First-principles data

Experimentally, CuInSe2 (I-42d) has a band gap of 1.0 eV (chalcopyrite, 298 K) and a band gap of 1.04 eV (chalcopyrite, single crystal, 300 K, spectroscopic ellipsometry). Within HSE, chalcopyrite CuInSe<sub>2</sub> (I-42d) is found to have a calculated minimum direct energy gap of 0.78 eV and a calculated band gap with SOC of 0.69 eV.
CuAs<sub>2</sub>O<sub>6</sub> (C2/m) was studied in r2SCAN+U, where its highest magnetic moment on any atom equals 0.78 μ_B, its net magnetization equals 0.00 T and its magnetic energy difference ΔE = E<sub>other</sub> − E<sub>FM</sub> (lowest-energy other order) equals -9 meV per magnetic atom.
PtAu<sub>2</sub>CrO<sub>6</sub> (Cccm) was studied in r2SCAN+U (remark: the magnetic order is undecided), where its highest magnetic moment on any atom equals 2.24 μ_B, its net magnetization equals 0.24 T, its modulus of the electron spin polarization P(E<sub>F</sub>) equals 68 % and its magnetic energy difference ΔE = E<sub>other</sub> − E<sub>FM</sub> (lowest-energy other order) equals 1 meV per magnetic atom.
Zn3MoO5 (P1) was studied in r²SCAN, where its enthalpy of formation equals -1.7 eV/atom.